Formula & Space group & Case & measured & Method & Remark & Result \\
\hline
trigonal lithium thiogallate (LiGaS2) & P3m1 & (11-20) face, slab thickness = 15.2 Å & - & DFT-LDA & - & ionization energy 5.84 eV \\
monoclinic GeBiSbTe4 & P2/m & freestanding sheet, 1-layer slab & - & DFT-LDA & doubtful: it includes the strain energy of another functional's geometry & formation energy -0.10 eV per atom \\
orthorhombic Mo3ReS8 & Pmm2 & - & - & PBE+D3(BJ) & - & B0 57 GPa \\
InAl3C3 & P-6m2 & - & - & DFT-LDA & - & unit cell dimension a 3.376 Å; unit cell dimension c 9.359 Å \\
In2PAs & R-3m & - & - & PET-OMat-S (machine-learned potential) & - & B0 60 GPa \\
trigonal Sn2GeSeTe2 & P3m1 & - & - & DFT (PBE) & - & calculated largest Eg near the Fermi energy 0.265 eV; calculated energy gap between occupied and unoccupied states 0.265 eV \\
stishovite (SiO2) & P42/mnm & (100) surface, 8.5 Å film & SiO2 (amorphous): mean surface energy = 0.259 J/m² (296 K, surface in air, HF solution calorimetry) & DFT (PBE) & - & surface energy σ 0.95 J/m2 \\
C54-titanium disilicide & - & (001) face, slab thickness = 17.0 Å & bulk TiSi2 (face-centred orthorhombic, Fddd): band gap = 0 eV (a metal, no gap) & DFT (PBEsol) & - & calculated VBM–CBM gap 0.00 eV \\
tetragonal GeSi5 & I-4m2 & - & - & DFT (PBEsol) & - & unit cell dimension a 3.867 Å; unit cell dimension c 16.41 Å \\
monoclinic Na2Cu2TeO6 & C2/m & - & - & r2SCAN+rVV10 & - & maximum atom-resolved spin moment 0.650 Bohr magnetons \\
hexagonal tantalum diboride & - & - & - & DFT (PBEsol) & - & electronic DOS in a window of about ±0.4 eV centered on the Fermi energy 0.309 states/eV per atom \\
monoclinic AlGaB3N2P3 & Cm & - & - & DFT-LDA & - & crystal density 3.532 g/cm³; ⟨dNN⟩ 1.767 Å; unit cell dimension a 19.28 Å; b 3.015 Å; unit cell dimension c 4.135 Å; β (conventional cell) 102.0 degrees \\
hexagonal boron arsenide (BAs) & P-6m2 & freestanding sheet, 1-layer slab & - & rev-vdW-DF2 & doubtful & formation energy 0.45 eV per atom \\
tetragonal Hf2SiAs3 & P-4m2 & Zr_{Hf}, 25% Zr doping & - & DFT (PBEsol) & - & electronic DOS in a window of about ±0.4 eV centered on the Fermi energy 0.292 states/eV per atom \\
Zr3Ti5N4 & Amm2 & - & - & DFT-LDA & doubtful: it includes the strain energy of another functional's geometry & formation energy -1.55 eV per atom \\
Mg6SeTe5 & P-3m1 & (10-10) surface, 10.7 Å film & - & DFT (PBEsol) & - & surface energy σ 0.65 J/m2 \\
trigonal W2Mo & P-3m1 & (10-10) face, slab thickness = 3.9 Å & - & DFT (PBE) & - & work function 3.82 eV \\
tetragonal cadmium oxide (CdO) & P42/mnm & (100) face, slab thickness = 12.2 Å & - & DFT (PBEsol) & - & ⟨dNN⟩ 2.131 Å; film thickness t from the outermost nuclear positions 9.956 Å; minimum interatomic distance 2.080 Å \\
Mo & Im-3m & - & - & DFT-LDA & - & electronic DOS in a window of about ±0.4 eV centered on the Fermi energy 0.662 states/eV per atom \\
1T-titanium disulfide & - & ε_biaxial = +1.5%, strain plane (0001) & - & vdW-DF2 & doubtful: the average over energy may be far from the value at the Fermi level itself, and can even change the other way & electronic DOS in a window of about ±0.4 eV centered on the Fermi energy 0.203 states/eV per atom \\
rock-salt cadmium sulfide & Fm-3m & - & CdS (hexagonal (wurtzite), P63mc): band gap = 2.44 eV (powder, UV-Vis diffuse reflectance) & r2SCAN meta-GGA & - & calculated VBM–CBM gap 0.75 eV \\
hexagonal La2Al2I & P63/mmc & V_{I}^×, pure-element reservoirs, 40-atom supercell & - & r2SCAN meta-GGA & - & formation enthalpy 4.24 eV \\
orthorhombic CoCu3 & Pmmm & (110) face, slab thickness = 4.1 Å & - & BLYP & - & calculated VBM–CBM gap 0.00 eV \\
Fe2Ni3 & C2/m & - & - & MACE-MPA-0 (machine-learned potential) & - & modulus of rigidity (Hill average) 82.20 GPa; modulus of elasticity (Hill average) 214.4 GPa; νH 0.304; speed of sound (longitudinal, polycrystalline) 5.888 km/s; isotropic aggregate VS 3.123 km/s; Debye characteristic temperature from elastic data 462.5 K \\
trigonal Cd2Zn2S3Se & P3m1 & P_{S} (next to 3 Cd and 1 Zn), 16.7% P doping & - & AM05 & - & calculated largest Eg near the Fermi energy 0.403 eV; calculated energy gap between occupied and unoccupied states 0.000 eV \\
rhombohedral ordered Si0.5Sn0.5 & R-3m & (0001) face, 20.6 Å layer with hydrogen surface passivation & - & HSE06@PBE & - & calculated VBM–CBM gap 1.13 eV \\
orthorhombic zinc chloride (ZnCl2) & Pna21 & (010) face, slab thickness = 11.7 Å & - & DFT (PBEsol) & - & ionization energy 7.54 eV \\
sodium sulfate-V & - & N_{O}, 1 out of 16 & - & HSE06+D3(BJ) & - & calculated largest Eg near the Fermi energy 3.355 eV; calculated energy gap between occupied and unoccupied states 2.751 eV; total spin moment ms of the cell 1 Bohr magnetons; maximum atom-resolved spin moment 0.462 Bohr magnetons \\
Pt2Mo-type VNi2 & Immm & (110) face, slab thickness = 10.2 Å & - & DFT-LDA & - & electronic DOS in a window of about ±0.2 eV centered on the Fermi energy 0.916 states/eV per atom \\
rhombohedral perovskite lanthanum aluminate & - & - & band gap = 5.6 eV (perovskite) & HSE06 hybrid DFT & - & calculated VBM–CBM gap 5.55 eV \\
monoclinic NaLiY2Se4 & C2/m & (010) face, slab thickness = 6.1 Å & - & vdW-DF2 & doubtful: it includes the strain energy of another functional's geometry & surface energy σ 0.89 J/m2 \\
trigonal Na2PdC2 & P-3m1 & B_{C}, 1 out of 12 & - & r2SCAN meta-GGA & - & unit cell dimension a 4.460 Å; unit cell dimension c 5.271 Å; mean shortest interatomic distance from the doping site 1.395 Å; change in average atomic volume 1.627 % \\